With r2SCAN+rVV10, we obtain for the point defect Bi_V in layered perovskite Sr₂VO₄ (1 in 5) a density of states N(E) averaged over approximately E_F ± 0.4 eV of 0.201 states/eV per atom, an electron spin polarization in an energy window around E_F of 87.30 %, a total spin magnetic moment of the cell of 3.001 μB and a maximum local spin moment of 0.584 μB.
Calculations on a sheet of MoReS4 (C2/m) (1 layer) with r2SCAN+rVV10 yield a workfunction of 4.59 eV.
Calculations on ordered Hf₀.₆Zr₀.₄N (C2/m, monoclinic) with optB88-vdW yield an enthalpy of formation of -2.11 eV per atom.
With MACE-MPA-0 (machine-learned potential), we obtain for the point defect In_Si (site 1 of 2) in MgZnSi₂O₆ (R3, rhombohedral) (1 in 8) a ΔE_sub of 4.86 eV.
With DFT (PBE), we obtain for LaNiSi (I4₁md, tetragonal) a density of states N(E) averaged over approximately E_F ± 0.2 eV of 0.772 states/eV per atom.
With DFT (PBEsol), we obtain for a (110) slab of iron platinum (FePt) (about 11 Å thick ({100} on the underlying cubic axes)) a workfunction of 5.03 eV.
With PBE0@PBE, we obtain for baddeleyite-type TaNO a computed E_g of 3.97 eV. In the lab, it shows a band gap of 2.4 eV.
Calculations on Zn3CdAs8 (C222) with PET-OMat-S (machine-learned potential) yield a transverse sound velocity v_t of the polycrystalline aggregate of 1.994 km s⁻¹ and a Debye temperature from elastic constants of 230.9 K.
Calculations on AgAl₅ (P2/m, monoclinic) with PET-OMat-S (machine-learned potential) yield an enthalpy of formation of -0.01 eV per atom.
With vdW-DF-C09, we obtain for cubic strontium titanium oxide an atomic volume of 11.9 Å³/atom. Experimentally, it has a volume of 11.91 Å³/atom (diffraction).
With DFT (PBE), we obtain for ordered Ta₀.₅Nb₀.₅C (11-20) (P-6m2, hexagonal) (6.1 Å film) an E_surf of 2.41 J m-2.
With SevenNet-0 (machine-learned potential), we obtain for ordered Mg₀.₅Zn₀.₅O (Cm, monoclinic) an atomic volume of 12.3 Å³/atom.